When cubic BAs (space group F-43m) (-1.2% biaxial strain in the (111) plane) is calculated with PET-OMAD-S (machine-learned potential), the lattice thermal conductivity at 300 K, averaged over x, y and z is 654.1 W/(m K), the lattice thermal conductivity perpendicular to the c axis at 300 K is 663.9 W/(m K), the lattice thermal conductivity in the c direction at 300 K is 634.5 W/(m K) and the directionally averaged lattice thermal conductivity at 300 K without isotope scattering is 700.6 W/(m K). In experiments on unstrained BAs (F-43m), the thermal conductivity is 1500 W/(m K) (295 K, nanosecond TDTR). In experiments on unstrained BAs (zincblende, F-43m), the thermal conductivity is 1260 W/(m K) (single crystal, 298 K, isotopically pure 10B, highest of many spots, time-domain thermoreflectance) and the thermal conductivity is 1160 W/(m K) (single crystal, 298 K, natural boron, highest of many spots, time-domain thermoreflectance).

We ran PET-MAD-S 1.6 (machine-learned potential) on 2H-silicon carbide ([0001] axis strained uniaxially by +2.4%) and found that its lattice thermal conductivity at 300 K, averaged over x, y and z is 400.7 W/(m K), its lattice thermal conductivity perpendicular to the c axis at 300 K is 416.5 W/(m K), its lattice thermal conductivity in the c direction at 300 K is 369.1 W/(m K) and its directionally averaged lattice thermal conductivity at 300 K without isotope scattering is 439.4 W/(m K). Experimentally, SiC (4H, P63mc) has a thermal conductivity of 4.9 W/(cm K), or 490 W/(m K) (very high purity, lightly n-type). Experimentally, SiC (6H, P63mc) has a thermal conductivity of 4.9 W/(cm K), or 490 W/(m K) (single crystal, in the basal plane, 300 K, n-type, N impurity 1e17 per cm3, longitudinal heat flow). Experimentally, unstrained SiC (4H, P63mc) has a thermal conductivity of 345 W/(m K) (single crystal, along c, 300 K, semi-insulating).

We ran PET-OMat-S (machine-learned potential) on SrMg2As2 (space group P-3m1) and found that its lattice thermal conductivity at 300 K, averaged over x, y and z is 5.807 W/(m K), its lattice thermal conductivity perpendicular to the c axis at 300 K is 5.902 W/(m K), its lattice thermal conductivity in the c direction at 300 K is 5.618 W/(m K) and its directionally averaged lattice thermal conductivity at 300 K without isotope scattering is 5.863 W/(m K).

When NiSi3P4 (space group I-42m, tetragonal) (biaxially strained by -1.5% in the (001) plane) is calculated with PET-OMat-S+D3(BJ) (machine-learned potential), the lattice thermal conductivity at 300 K, averaged over x, y and z is 34.70 W/(m K), the lattice thermal conductivity perpendicular to the c axis at 300 K is 35.08 W/(m K), the lattice thermal conductivity in the c direction at 300 K is 33.93 W/(m K) and the directionally averaged lattice thermal conductivity at 300 K without isotope scattering is 35.67 W/(m K). Experimentally, unstrained NiSi3P4 (I-42m) has a thermal conductivity of 10 W/(m K) (polycrystal, 300 K, PPMS thermal transport option).

We ran PET-MAD-S 1.6 (machine-learned potential) on half-Heusler VFeSb (P = 4 GPa) and found that its lattice thermal conductivity at 300 K, averaged over x, y and z is 21.55 W/(m K) and its directionally averaged lattice thermal conductivity at 300 K without isotope scattering is 21.75 W/(m K). As measured, VFeSb (F-43m) at ambient pressure has a thermal conductivity of 13 W/(m K) (300 K).

We ran PET-OMAD-S (machine-learned potential) on LiZnP (lithium zinc phosphide) (space group F-43m, cubic) ([111] axis strained uniaxially by -0.75%) and found that its lattice thermal conductivity at 300 K, averaged over x, y and z is 9.479 W/(m K), its lattice thermal conductivity perpendicular to the c axis at 300 K is 9.529 W/(m K), its lattice thermal conductivity in the c direction at 300 K is 9.380 W/(m K) and its directionally averaged lattice thermal conductivity at 300 K without isotope scattering is 9.684 W/(m K).

When zincblende indium phosphide (space group F-43m, cubic) ([111] axis strained uniaxially by -1%) is calculated with PET-MAD-S 1.6 (machine-learned potential), the lattice thermal conductivity at 300 K, averaged over x, y and z is 69.90 W/(m K), the lattice thermal conductivity perpendicular to the c axis at 300 K is 70.50 W/(m K), the lattice thermal conductivity in the c direction at 300 K is 68.69 W/(m K) and the directionally averaged lattice thermal conductivity at 300 K without isotope scattering is 70.58 W/(m K). In the lab, InP (F-43m) shows a thermal conductivity of 0.68 W/(cm K) (300 K, n-type). In the lab, unstrained InP (cubic, F-43m) shows a thermal conductivity of 68 W/(m K) (300 K). In the lab, unstrained InP (zincblende, F-43m) shows a thermal conductivity of 70 W/(m K) (298 K).

When Zn2STe (space group P-4m2, tetragonal) is calculated with PET-MAD-S 1.6 (machine-learned potential), the lattice thermal conductivity at 300 K, averaged over x, y and z is 14.86 W/(m K), the lattice thermal conductivity perpendicular to the c axis at 300 K is 15.72 W/(m K), the lattice thermal conductivity in the c direction at 300 K is 13.15 W/(m K) and the directionally averaged lattice thermal conductivity at 300 K without isotope scattering is 15.72 W/(m K).

We ran PET-OMat-S (machine-learned potential) on Ca2PI (space group R-3m) (at 4 GPa) and found that its lattice thermal conductivity at 300 K, averaged over x, y and z is 4.362 W/(m K), its lattice thermal conductivity perpendicular to the c axis at 300 K is 4.767 W/(m K), its lattice thermal conductivity in the c direction at 300 K is 3.553 W/(m K) and its directionally averaged lattice thermal conductivity at 300 K without isotope scattering is 4.381 W/(m K).

We ran PET-OMAD-S (machine-learned potential) on O3-NaCoO2 (space group R-3m) (at 2.5 GPa) and found that its lattice thermal conductivity at 300 K, averaged over x, y and z is 33.54 W/(m K), its lattice thermal conductivity perpendicular to the c axis at 300 K is 44.08 W/(m K), its lattice thermal conductivity in the c direction at 300 K is 12.44 W/(m K) and its directionally averaged lattice thermal conductivity at 300 K without isotope scattering is 33.56 W/(m K). Measurements on NaCoO2 (R-3m) at ambient pressure find a thermal conductivity of 37 W/(m K) (in the basal plane, 300 K).

We ran PET-OMAD-S+D3(BJ) (machine-learned potential) on Al2PSb (space group P-4m2, tetragonal) and found that its lattice thermal conductivity at 300 K, averaged over x, y and z is 30.90 W/(m K), its lattice thermal conductivity perpendicular to the c axis at 300 K is 32.98 W/(m K), its lattice thermal conductivity in the c direction at 300 K is 26.73 W/(m K) and its directionally averaged lattice thermal conductivity at 300 K without isotope scattering is 31.54 W/(m K).

We ran PET-MAD-S 1.6+D3(BJ) (machine-learned potential) on rutile hafnium oxide and found that its lattice thermal conductivity at 300 K, averaged over x, y and z is 24.44 W/(m K), its lattice thermal conductivity perpendicular to the c axis at 300 K is 21.00 W/(m K), its lattice thermal conductivity in the c direction at 300 K is 31.34 W/(m K) and its directionally averaged lattice thermal conductivity at 300 K without isotope scattering is 24.59 W/(m K). Experimentally, HfO2 (phase not stated) has a thermal conductivity of 1.1 W/(m K) (298 K) and a thermal conductivity of 1.14 W/(m K) (298 to 698 K).

When NaCl-type barium selenide (P = 2 GPa) is calculated with PET-OMAD-S (machine-learned potential), the lattice thermal conductivity at 300 K, averaged over x, y and z is 8.505 W/(m K) and the directionally averaged lattice thermal conductivity at 300 K without isotope scattering is 8.649 W/(m K).

When cubic gallium arsenide is calculated with DFT-PBEsol, the lattice thermal conductivity at 300 K, averaged over x, y and z is 35.69 W/(m K) and the directionally averaged lattice thermal conductivity at 300 K without isotope scattering is 36.44 W/(m K). As measured, it has a thermal conductivity of 46 W/(m K) (typical value).

When half-Heusler YNiSb (P = 2 GPa) is calculated with PET-MAD-S 1.6 (machine-learned potential), the lattice thermal conductivity at 300 K, averaged over x, y and z is 8.074 W/(m K) and the directionally averaged lattice thermal conductivity at 300 K without isotope scattering is 8.275 W/(m K). Measurements on YNiSb (F-43m) at ambient pressure find a thermal conductivity of 2.3 W/(m K) (300 K, lattice part).

When AlSb (space group F-43m) is calculated with PET-OMAD-S+D3(BJ) (machine-learned potential), the lattice thermal conductivity at 300 K, averaged over x, y and z is 44.57 W/(m K) and the directionally averaged lattice thermal conductivity at 300 K without isotope scattering is 45.46 W/(m K). In experiments on it, the thermal conductivity is 0.56 W/(cm K).

When LiZnPS4 (lithium zinc thiophosphate) (space group I-4, tetragonal) (P = 3 GPa) is calculated with PET-MAD-S 1.6+D3(BJ) (machine-learned potential), the lattice thermal conductivity at 300 K, averaged over x, y and z is 5.086 W/(m K), the lattice thermal conductivity perpendicular to the c axis at 300 K is 4.565 W/(m K), the lattice thermal conductivity in the c direction at 300 K is 6.128 W/(m K) and the directionally averaged lattice thermal conductivity at 300 K without isotope scattering is 5.147 W/(m K).

When fluorite calcium fluoride (P = 5 GPa) is calculated with PET-MAD-S 1.6 (machine-learned potential), the lattice thermal conductivity at 300 K, averaged over x, y and z is 13.77 W/(m K) and the directionally averaged lattice thermal conductivity at 300 K without isotope scattering is 13.87 W/(m K). In the lab, CaF2 (cubic, Fm-3m) at ambient pressure shows a thermal conductivity of 10 W/(m K).

We ran PET-OMat-S (machine-learned potential) on rocksalt calcium sulfide (biaxially strained by -1.6% in the (111) plane) and found that its lattice thermal conductivity at 300 K, averaged over x, y and z is 26.19 W/(m K), its lattice thermal conductivity perpendicular to the c axis at 300 K is 26.20 W/(m K), its lattice thermal conductivity in the c direction at 300 K is 26.16 W/(m K) and its directionally averaged lattice thermal conductivity at 300 K without isotope scattering is 28.21 W/(m K).

When Cu3TaSe4 (copper tantalum selenide) (space group P-43m, cubic) is calculated with PET-OMAD-S (machine-learned potential), the lattice thermal conductivity at 300 K, averaged over x, y and z is 4.316 W/(m K) and the directionally averaged lattice thermal conductivity at 300 K without isotope scattering is 4.351 W/(m K).

We ran PET-OMat-S (machine-learned potential) on BN (boron nitride) (space group F-43m, cubic) ([110] axis strained uniaxially by +3%) and found that its lattice thermal conductivity at 300 K, averaged over x, y and z is 653.5 W/(m K) and its directionally averaged lattice thermal conductivity at 300 K without isotope scattering is 1345 W/(m K). In experiments on unstrained BN (cubic, F-43m), the thermal conductivity is 6 W/(cm K) (polycrystal).

We ran PET-OMAD-S (machine-learned potential) on GaAlN2 (space group P3m1) and found that its lattice thermal conductivity at 300 K, averaged over x, y and z is 166.4 W/(m K), its lattice thermal conductivity perpendicular to the c axis at 300 K is 190.5 W/(m K), its lattice thermal conductivity in the c direction at 300 K is 118.1 W/(m K) and its directionally averaged lattice thermal conductivity at 300 K without isotope scattering is 179.6 W/(m K).

When antifluorite Rb2S (space group Fm-3m) (at 4 GPa) is calculated with PET-MAD-S 1.6+D3(BJ) (machine-learned potential), the lattice thermal conductivity at 300 K, averaged over x, y and z is 4.914 W/(m K) and the directionally averaged lattice thermal conductivity at 300 K without isotope scattering is 4.960 W/(m K).

When rhombohedral potassium niobate (space group R3m, rhombohedral) is calculated with PET-OMat-S (machine-learned potential), the lattice thermal conductivity at 300 K, averaged over x, y and z is 7.985 W/(m K), the lattice thermal conductivity perpendicular to the c axis at 300 K is 8.069 W/(m K), the lattice thermal conductivity in the c direction at 300 K is 7.817 W/(m K) and the directionally averaged lattice thermal conductivity at 300 K without isotope scattering is 8.024 W/(m K). In the lab, KNbO3 (orthorhombic, Amm2) shows a thermal conductivity of 4 W/(m K).

We ran PET-OMat-S (machine-learned potential) on NaCl-type barium telluride and found that its lattice thermal conductivity at 300 K, averaged over x, y and z is 6.241 W/(m K) and its directionally averaged lattice thermal conductivity at 300 K without isotope scattering is 6.400 W/(m K).

We ran PET-MAD-S 1.6+D3(BJ) (machine-learned potential) on CaZn2P2 (space group P-3m1, trigonal) (P = 5 GPa) and found that its lattice thermal conductivity at 300 K, averaged over x, y and z is 10.34 W/(m K), its lattice thermal conductivity perpendicular to the c axis at 300 K is 11.34 W/(m K), its lattice thermal conductivity in the c direction at 300 K is 8.351 W/(m K) and its directionally averaged lattice thermal conductivity at 300 K without isotope scattering is 10.86 W/(m K). Experimentally, CaZn2P2 (P-3m1) at ambient pressure has a thermal conductivity of 3.3 W/(m K) (295 K, experimental lattice thermal conductivity).

When KNa2Sb (space group Fm-3m, cubic) is calculated with PET-MAD-S 1.6 (machine-learned potential), the lattice thermal conductivity at 300 K, averaged over x, y and z is 1.418 W/(m K) and the directionally averaged lattice thermal conductivity at 300 K without isotope scattering is 1.420 W/(m K).

We ran PET-OMat-S (machine-learned potential) on O3-NaScO2 (space group R-3m, rhombohedral) (biaxially strained by -1% in the (0001) plane) and found that its lattice thermal conductivity at 300 K, averaged over x, y and z is 11.13 W/(m K), its lattice thermal conductivity perpendicular to the c axis at 300 K is 13.79 W/(m K), its lattice thermal conductivity in the c direction at 300 K is 5.811 W/(m K) and its directionally averaged lattice thermal conductivity at 300 K without isotope scattering is 11.14 W/(m K).

When rorisite (CaFCl) (space group P4/nmm) is calculated with PET-OMat-S (machine-learned potential), the lattice thermal conductivity at 300 K, averaged over x, y and z is 2.470 W/(m K), the lattice thermal conductivity perpendicular to the c axis at 300 K is 3.022 W/(m K), the lattice thermal conductivity in the c direction at 300 K is 1.364 W/(m K) and the directionally averaged lattice thermal conductivity at 300 K without isotope scattering is 2.485 W/(m K).

When zinc-blende CdS (space group F-43m) (+2.4% uniaxial strain along [111]) is calculated with DFT-PBEsol, the lattice thermal conductivity at 300 K, averaged over x, y and z is 15.94 W/(m K), the lattice thermal conductivity perpendicular to the c axis at 300 K is 15.40 W/(m K), the lattice thermal conductivity in the c direction at 300 K is 17.03 W/(m K) and the directionally averaged lattice thermal conductivity at 300 K without isotope scattering is 16.74 W/(m K). Measurements on unstrained CdS (P63mc) find a thermal conductivity of 0.2 W/(cm K), or 20 W/(m K) (300 K). Measurements on unstrained CdS (greenockite, P63mc) find a thermal conductivity of 14 W/(m K) (in the basal plane). Measurements on unstrained CdS (phase not stated) find a thermal conductivity of 0.2 W/(cm K) (along c, 300 K, lattice part).

We ran DFT-PBEsol on Ga3BAs4 (space group P-43m, cubic) and found that its lattice thermal conductivity at 300 K, averaged over x, y and z is 29.09 W/(m K) and its directionally averaged lattice thermal conductivity at 300 K without isotope scattering is 29.87 W/(m K).

When GaAl2N3 (space group I-4m2) is calculated with PET-OMAD-S (machine-learned potential), the lattice thermal conductivity at 300 K, averaged over x, y and z is 110.0 W/(m K), the lattice thermal conductivity perpendicular to the c axis at 300 K is 129.2 W/(m K) and the directionally averaged lattice thermal conductivity at 300 K without isotope scattering is 115.1 W/(m K).